Simulation summary

Calculations on MgGe3Te4 [Cm] (temperature: 300) with r²SCAN+rVV10 yield a lattice thermal conductivity along the most conductive direction at 300 K (BTE, r2SCAN) of 2.46 W m-1 K-1, an isotopically pure average lattice thermal conductivity at 300 K (r2SCAN, BTE) of 1.99 W m-1 K-1, a 4-phonon to total scattering rate ratio for heat-carrying modes (phonon BTE, r2SCAN, 300 K) of 17.4 %, a cutoff MFP giving half of the total lattice thermal conductivity at 300 K by the BTE with the r2SCAN meta-GGA of 8.0 nm, a lattice thermal conductivity along the a axis at 300 K from the Boltzmann transport equation with r2SCAN of 1.79 W m-1 K-1 and a BTE-calculated b-direction phonon thermal conductivity κph at 300 K in r2SCAN of 2.46 W m-1 K-1.
With r2SCAN meta-GGA, we obtain for LaAlTeO6 [P312] (temperature: 300) a lattice thermal conductivity along the most conductive direction at 300 K (BTE, r2SCAN) of 8.82 W m-1 K-1, an isotopically pure average lattice thermal conductivity at 300 K (r2SCAN, BTE) of 8.34 W m-1 K-1, a 4-phonon to total scattering rate ratio for heat-carrying modes (phonon BTE, r2SCAN, 300 K) of 3.9 %, a cutoff MFP giving half of the total lattice thermal conductivity at 300 K by the BTE with the r2SCAN meta-GGA of 30.1 nm, a lattice thermal conductivity along the a axis at 300 K from the Boltzmann transport equation with r2SCAN of 8.82 W m-1 K-1 and a BTE-calculated b-direction phonon thermal conductivity κph at 300 K in r2SCAN of 8.82 W m-1 K-1.
With r²SCAN+rVV10, we obtain for Cs2BiSb [P21/c] (temperature: 300) a lattice thermal conductivity along the most conductive direction at 300 K (BTE, r2SCAN) of 0.41 W m-1 K-1, an isotopically pure average lattice thermal conductivity at 300 K (r2SCAN, BTE) of 0.30 W m-1 K-1, a 4-phonon to total scattering rate ratio for heat-carrying modes (phonon BTE, r2SCAN, 300 K) of 9.9 %, a cutoff MFP giving half of the total lattice thermal conductivity at 300 K by the BTE with the r2SCAN meta-GGA of 9.6 nm, a lattice thermal conductivity along the a axis at 300 K from the Boltzmann transport equation with r2SCAN of 0.20 W m-1 K-1 and a BTE-calculated b-direction phonon thermal conductivity κph at 300 K in r2SCAN of 0.41 W m-1 K-1.
With r2SCAN meta-GGA, we obtain for alpha-nickel monosulfide (temperature: 300) (remark: without scattering by spins) a lattice thermal conductivity along the most conductive direction at 300 K (BTE, r2SCAN) of 6.11 W m-1 K-1, an isotopically pure average lattice thermal conductivity at 300 K (r2SCAN, BTE) of 6.21 W m-1 K-1, a lattice thermal conductivity along the a axis at 300 K from the Boltzmann transport equation with r2SCAN of 6.11 W m-1 K-1, a BTE-calculated b-direction phonon thermal conductivity κph at 300 K in r2SCAN of 6.11 W m-1 K-1 and a κL along c at 300 K (r2SCAN-BTE) of 6.05 W m-1 K-1.
Calculations on wolframite-type ScTaO4 [P2/c] with r2SCAN meta-GGA yield a lattice thermal conductivity along the most conductive direction at 300 K (BTE, r2SCAN) of 11.90 W m-1 K-1.
In the lab, CaCd2Sb2 (P-3m1) shows a thermal conductivity of 1.06 W/(m K) (295 K, less the electrons' part, measured total less a negligible Wiedemann-Franz part). Calculations on CaCd2Sb2 [P-3m1] (temperature: 300) with r²SCAN+rVV10 yield a lattice thermal conductivity along the most conductive direction at 300 K (BTE, r2SCAN) of 2.37 W m-1 K-1, an isotopically pure average lattice thermal conductivity at 300 K (r2SCAN, BTE) of 2.18 W m-1 K-1, a 4-phonon to total scattering rate ratio for heat-carrying modes (phonon BTE, r2SCAN, 300 K) of 16.0 %, a cutoff MFP giving half of the total lattice thermal conductivity at 300 K by the BTE with the r2SCAN meta-GGA of 38.1 nm, a lattice thermal conductivity along the a axis at 300 K from the Boltzmann transport equation with r2SCAN of 2.37 W m-1 K-1 and a BTE-calculated b-direction phonon thermal conductivity κph at 300 K in r2SCAN of 2.37 W m-1 K-1.
With r²SCAN+rVV10, we obtain for zinc dibromide [Ibam] (temperature: 300) a lattice thermal conductivity along the most conductive direction at 300 K (BTE, r2SCAN) of 2.38 W m-1 K-1, an isotopically pure average lattice thermal conductivity at 300 K (r2SCAN, BTE) of 1.08 W m-1 K-1, a 4-phonon to total scattering rate ratio for heat-carrying modes (phonon BTE, r2SCAN, 300 K) of 29.9 % and a cutoff MFP giving half of the total lattice thermal conductivity at 300 K by the BTE with the r2SCAN meta-GGA of 6.1 nm.
Calculations on Ba3BiN [P6_3/mmc] with r²SCAN+rVV10 yield a lattice thermal conductivity along the most conductive direction at 300 K (BTE, r2SCAN) of 2.79 W m-1 K-1.
Calculations on TlSbSe2 [P2_1/m] with r²SCAN+rVV10 yield a lattice thermal conductivity along the most conductive direction at 300 K (BTE, r2SCAN) of 1.05 W m-1 K-1.
With r2SCAN meta-GGA, we obtain for MgBe13Te14 [P3] (temperature: 300) a lattice thermal conductivity along the most conductive direction at 300 K (BTE, r2SCAN) of 31.26 W m-1 K-1, an isotopically pure average lattice thermal conductivity at 300 K (r2SCAN, BTE) of 34.14 W m-1 K-1, a 4-phonon to total scattering rate ratio for heat-carrying modes (phonon BTE, r2SCAN, 300 K) of 8.5 %, a cutoff MFP giving half of the total lattice thermal conductivity at 300 K by the BTE with the r2SCAN meta-GGA of 133.5 nm, a lattice thermal conductivity along the a axis at 300 K from the Boltzmann transport equation with r2SCAN of 20.56 W m-1 K-1 and a BTE-calculated b-direction phonon thermal conductivity κph at 300 K in r2SCAN of 20.56 W m-1 K-1.
Calculations on LiBe2AlS4 [Pc] (temperature: 300) with r2SCAN meta-GGA yield a lattice thermal conductivity along the most conductive direction at 300 K (BTE, r2SCAN) of 30.18 W m-1 K-1, an isotopically pure average lattice thermal conductivity at 300 K (r2SCAN, BTE) of 27.90 W m-1 K-1, a 4-phonon to total scattering rate ratio for heat-carrying modes (phonon BTE, r2SCAN, 300 K) of 5.6 %, a cutoff MFP giving half of the total lattice thermal conductivity at 300 K by the BTE with the r2SCAN meta-GGA of 171.9 nm, a lattice thermal conductivity along the a axis at 300 K from the Boltzmann transport equation with r2SCAN of 30.07 W m-1 K-1 and a BTE-calculated b-direction phonon thermal conductivity κph at 300 K in r2SCAN of 24.60 W m-1 K-1.
Experimentally, AlN (phase not stated) has a thermal conductivity of 180 W/(m K) (ceramic, sintered with 8% Y2O3, yttrium aluminate second phase). Calculations on aluminum nitride [Fm-3m] (temperature: 300, grain: 20) with r2SCAN meta-GGA yield a lattice thermal conductivity along the most conductive direction at 300 K (BTE, r2SCAN) of 75.30 W m-1 K-1, an isotopically pure average lattice thermal conductivity at 300 K (r2SCAN, BTE) of 75.34 W m-1 K-1, a 4-phonon to total scattering rate ratio for heat-carrying modes (phonon BTE, r2SCAN, 300 K) of 5.6 %, a cutoff MFP giving half of the total lattice thermal conductivity at 300 K by the BTE with the r2SCAN meta-GGA of 66.4 nm, a lattice thermal conductivity along the a axis at 300 K from the Boltzmann transport equation with r2SCAN of 75.30 W m-1 K-1 and a BTE-calculated b-direction phonon thermal conductivity κph at 300 K in r2SCAN of 75.30 W m-1 K-1.
Calculations on Sn2Ge3Te5 [R3m] (temperature: 300) with r²SCAN+rVV10 yield a lattice thermal conductivity along the most conductive direction at 300 K (BTE, r2SCAN) of 1.86 W m-1 K-1, an isotopically pure average lattice thermal conductivity at 300 K (r2SCAN, BTE) of 1.64 W m-1 K-1, a 4-phonon to total scattering rate ratio for heat-carrying modes (phonon BTE, r2SCAN, 300 K) of 16.0 %, a cutoff MFP giving half of the total lattice thermal conductivity at 300 K by the BTE with the r2SCAN meta-GGA of 7.1 nm, a lattice thermal conductivity along the a axis at 300 K from the Boltzmann transport equation with r2SCAN of 1.86 W m-1 K-1 and a BTE-calculated b-direction phonon thermal conductivity κph at 300 K in r2SCAN of 1.86 W m-1 K-1.
Calculations on phenacite (beryllium silicate) (temperature: 300) with r2SCAN meta-GGA yield a lattice thermal conductivity along the most conductive direction at 300 K (BTE, r2SCAN) of 85.03 W m-1 K-1, an isotopically pure average lattice thermal conductivity at 300 K (r2SCAN, BTE) of 63.63 W m-1 K-1, a 4-phonon to total scattering rate ratio for heat-carrying modes (phonon BTE, r2SCAN, 300 K) of 2.5 %, a cutoff MFP giving half of the total lattice thermal conductivity at 300 K by the BTE with the r2SCAN meta-GGA of 171.9 nm, a lattice thermal conductivity along the a axis at 300 K from the Boltzmann transport equation with r2SCAN of 52.11 W m-1 K-1 and a BTE-calculated b-direction phonon thermal conductivity κph at 300 K in r2SCAN of 52.11 W m-1 K-1.
With r²SCAN+rVV10, we obtain for Mg3VS4 [I4/mmm] (temperature: 300, grain: 20) (remark: without scattering by spins) a lattice thermal conductivity along the most conductive direction at 300 K (BTE, r2SCAN) of 21.09 W m-1 K-1, an isotopically pure average lattice thermal conductivity at 300 K (r2SCAN, BTE) of 20.36 W m-1 K-1, a lattice thermal conductivity along the a axis at 300 K from the Boltzmann transport equation with r2SCAN of 21.09 W m-1 K-1, a BTE-calculated b-direction phonon thermal conductivity κph at 300 K in r2SCAN of 21.09 W m-1 K-1 and a κL along c at 300 K (r2SCAN-BTE) of 17.24 W m-1 K-1.
With r²SCAN+rVV10, we obtain for KMgSb [P4/nmm] a lattice thermal conductivity along the most conductive direction at 300 K (BTE, r2SCAN) of 5.35 W m-1 K-1.